With PET-OMat-S (machine-learned potential), we obtain for MoIr5 in Cmmm a formation enthalpy of -0.22 eV/atom. With WC, we obtain for Au5In in P2/m a bulk modulus K of 168 GPa. Calculations on K2NaLaF6 in I4/m with HSE06 yield a conduction-band effective mass of 0.56 m_0. Calculations on Sc4SiGeO10 in I-4m2 (+4.5% shear strain between [110] and [001]) with RS-DDH yield a theoretical smallest direct gap of 5.384 eV. With DSH, we obtain for monoclinic benzene (C6H6) in P21/c (at 1 GPa) a theoretical energy band gap of 6.79 eV. Calculations on zinc-blende SiC (-1% biaxial strain in the (111) plane) with AM05 yield a theoretical energy band gap of 1.17 eV. In experiments on unstrained SiC (3C, F-43m), the band gap is 2.3 eV (indirect). With HSE06, we obtain for Nb2Pt2Se5Te3 in Pm a theoretical energy band gap of 0.00 eV. Calculations on C12F8N4S2 in C2/m (at 1.5 GPa) with LDA yield a theoretical energy band gap of 0.28 eV. Calculations on BaPb3 in R-3m (+1.6% biaxial strain in the (0001) plane) with optB88-vdW yield a density of states within about 0.4 eV of the Fermi energy of 0.540 states/eV per atom, an energy difference ΔE with respect to the unstrained lattice of 3.039 meV atom⁻¹ and a mean biaxial stress (tension positive) of 0.789 GPa. With WC, we obtain for PtAg3 in P6_3/mmc (started as P63/mmc) (remark: doubtful: it includes the strain energy of another functional's geometry) a formation enthalpy of 0.18 eV/atom. Calculations on orthorhombic MnCoSi in Pnma (-1% uniaxial strain along [010]) with r²SCAN yield a net spin moment of 1.31 μB/atom. With B1WC, we obtain for ScPb2TaO6 in P2_1/c a theoretical smallest direct gap of 3.596 eV. With PBEsol, we obtain for AgAlSe2 in Cm (remark: doubtful: it relaxed to a cell whose proportions differ from the given one's by over 8%) a mean atomic volume of 24.7 Å^3/atom. Measurements on AgAlSe2 (I-42d) find a volume of 23.83 Å³/atom (diffraction). With r²SCAN+D3(BJ), we obtain for O in Cmcm (started as Cmcm) a mean atomic volume of 11.6 Å^3/atom. Calculations on Ti3Cu4 in I4/mmm (-2.4% biaxial strain in the (001) plane) with PET-OMat-S (machine-learned potential) yield a mean atomic volume of 13.7 Å^3/atom. Experiment gives unstrained Ti3Cu4 (I4/mmm) a volume of 13.86 Å³/atom (diffraction). Calculations on RbLiGeF6 in P312 with HSE06+BSE yield a median energy of optical transitions of 14.00 eV. Calculations on NpSi in P2_1/m with PBEsol (remark: doubtful: this method may have relaxed the cell to another structure than the given one) yield a distance from neptunium to the furthest atom in its first coordination sphere of 3.085 Å. With HSE06, we obtain for GeSe2 in I-42d (-1% biaxial strain in the (110) plane) a perpendicular strain ε_⊥ along the (110) normal of 0.988 %. With PBEsol, we obtain for MoZrCN in P4mm a density of states within about 0.2 eV of the Fermi energy of 0.544 states/eV per atom. With MACE-MPA-0 (machine-learned potential), we obtain for TaCo4Au in F-43m a bulk modulus K of 233 GPa. Calculations on Nb2TiTa2C5 in R3m with TASK yield a density of states within about 0.2 eV of the Fermi energy of 0.281 states/eV per atom. Calculations on SiN2 in Pa-3 (-1.2% uniaxial strain along [001]) with mBEEF yield a mean atomic volume of 7.2 Å^3/atom. With PBEsol, we obtain for Ba2SnBi2 in Ibam (on the lattice of Ba2ZnBi2) a theoretical energy band gap of 0.00 eV. Calculations on Pt5Ag3 in Amm2 with PBEsol yield a mean atomic volume of 15.5 Å^3/atom. With PET-OMAD-S (machine-learned potential), we obtain for Ag2CdS2 in P21/c a formation enthalpy of -0.19 eV/atom. With LDA, we obtain for Sr2CoH5 in I4mm a mean atomic volume of 12.0 Å^3/atom. With HSE06, we obtain for C54 TiGe2 in Fddd a theoretical energy band gap of 0.00 eV. Experimentally, it has a band gap of 0 eV (metallic, no gap). With MACE-MPA-0 (machine-learned potential), we obtain for MnFe3Co3 in Fmm2 (+1.2% uniaxial strain along [010]) a mean atomic volume of 11.6 Å^3/atom. With HSE06, we obtain for Pb4CdS4Te in I4/m (+0.5% uniaxial strain along [100]) a theoretical smallest direct gap of 1.520 eV, an energy difference ΔE with respect to the unstrained lattice of 0.111 meV atom⁻¹ and a uniaxial tensile stress (negative in compression) of 0.311 GPa. Calculations on ZrPd in P4/nmm with PET-MAD-S 1.6 (machine-learned potential) yield a G_VRH of 36.44 GPa, a VRH-averaged elastic modulus E of 97.00 GPa, a C11 of 116.7 GPa, a C12 of 87.19 GPa, a C13 of 79.09 GPa and a C33 of 137.9 GPa. With r²SCAN+rVV10, we obtain for Zr2RhNiCu2In2 in P-4m2 a formation enthalpy of -0.45 eV/atom. With HLE17, we obtain for Nb5Ni3 in P4/mmm a theoretical energy band gap of 0.00 eV.